Calculated properties

compound	symmetry	case	functional	remark	result	measured
Li4Ca2MgSi2N6	C2/m	-	HSE06	-	lattice constant a 5.870 Å; lattice constant b 9.760 Å; lattice constant c 5.589 Å; β of the conventional cell 94.90 °	a = 5.906, b = 9.817, c = 5.611 Å (single crystal, 293 K, single-crystal X-ray diffraction, on the paper's own axes)
triclinic Al5As4InP2	P1, no. 1	neutral arsenic vacancy (site 3 of 4), 24-atom supercell, referenced to the pure elements	r2SCAN	-	formation energy 3.93 eV	-
trigonal AsGa6N2P3	P3m1, no. 156	selenium atom occupying an arsenic lattice site, on 1 of 4 sublattice sites	BEEF-vdW	doubtful: it includes the strain energy of another functional's geometry	substitution energy -0.21 eV	-
orthorhombic InMo5V6	Immm, no. 71	-	r2SCAN+rVV10	-	calculated band gap 0.00 eV	-
tetragonal AuTi2	I4/mmm, no. 139	(001) slab, d_slab = 5.6 Å	r2SCAN-L	-	work function 3.97 eV	-
tetragonal digallium pentatelluride	I4/m, no. 87	-	r2SCAN	-	elastic constant C44 16.02 GPa; Poisson's ratio (Hill average) 0.139; longitudinal speed of sound in a polycrystal 2.753 km/s; transverse speed of sound in a polycrystal 1.782 km/s; elastic Debye temperature 182.0 K	-
GeNi2Zn2	-	(10-10)-oriented film, ca. 14 Å thick, in the ordered crystal's own setting, outermost Ni sites occupied by Co	HSE06	-	magnetic moment 0.19 μB/atom	-
LaSc2Rh9	C2/m	(100) surface, 4.2 Å film	r2SCAN	-	density of states within about 0.2 eV of the Fermi level 1.265 states/eV per atom	-
orthorhombic EuFeO3	Pnma, no. 62	-	r2SCAN+SOC	not the ground state	magnetic moment 2.07 μB/atom	saturation moment per atom = 0.008 μB (orthoferrite, in a saturating field, weak ferromagnetic moment of canted antiferromagnet)
MgSn5	P-62m	(10-10) surface, 4.9 Å film	HSE06	-	calculated band gap 0.00 eV	-
cubic NiPtV6	Pm-3, no. 200	neutral platinum vacancy, 32-atom supercell, referenced to the pure elements	PET-OMat-S (machine-learned potential)	-	formation energy 4.21 eV	-
epsilon-Ti2N	P42/mnm	Ta substituting for Ti, 1 in 16	PET-MAD-S 1.6 (machine-learned potential)	-	substitution energy 0.64 eV	-
LiI	Fm-3m	Se substituting for I, 1 in 27	AM05	doubtful: it includes the strain energy of another functional's geometry	substitution energy 2.01 eV	-
hexagonal Bi2PdSn3Sr3	P-62m, no. 189	(10-10) slab, d_slab = 21.2 Å	r2SCAN	-	work function 2.89 eV	-
tetragonal Co3Mn4Rh	I4/mmm, no. 139	(100) slab, d_slab = 10.1 Å	BEEF-vdW	-	density of states within about 0.2 eV of the Fermi level 1.009 states/eV per atom; spin polarisation near the Fermi level 33.18 %; largest spin moment on one atom 3.482 μB	-
hexagonal AgAl2AuO4	P-6m2, no. 187	neutral gold vacancy, 32-atom supercell, referenced to the pure elements	HSE06	doubtful: it includes the strain energy of another functional's geometry	formation energy 0.25 eV	-
rhombohedral CoRh2Ru	R-3m, no. 166	(11-20) slab, d_slab = 4.0 Å	r2SCAN	doubtful	work function 4.43 eV	-
Rb2H2Te	C2/c	(010) surface, 11.8 Å film	PBEsol	-	ionization potential 3.60 eV	-
AgSnBi	F-43m	-	PET-OMAD-S (machine-learned potential)	-	formation energy 0.04 eV/atom	-
rhombohedral O12Sc6Te	R-3, no. 148	indium atom occupying a scandium lattice site, on 1 of 12 sublattice sites	TPSSh	-	calculated widest gap near the Fermi level 4.693 eV; calculated gap between filled and empty levels 4.693 eV	-
rhombohedral AsGa6NP4	R3, no. 146	-	r2SCAN	-	electron effective mass 0.11 m_e	-
zircon-type hafnium(IV) silicate	-	tin atom occupying a silicon lattice site, on 1 of 8 sublattice sites	HSE06	-	calculated widest gap near the Fermi level 6.290 eV; calculated gap between filled and empty levels 6.290 eV	undoped HfSiO4 (amorphous): band gap = 6.0 eV
trigonal HfN2Zn	P3m1, no. 156	-	HSE06	-	calculated widest gap near the Fermi level 3.366 eV; calculated gap between filled and empty levels 3.366 eV	-
tetragonal Cu5Mg4Zn	P4/mmm, no. 123	(110) slab, d_slab = 8.7 Å	r2SCAN	-	work function 3.91 eV	-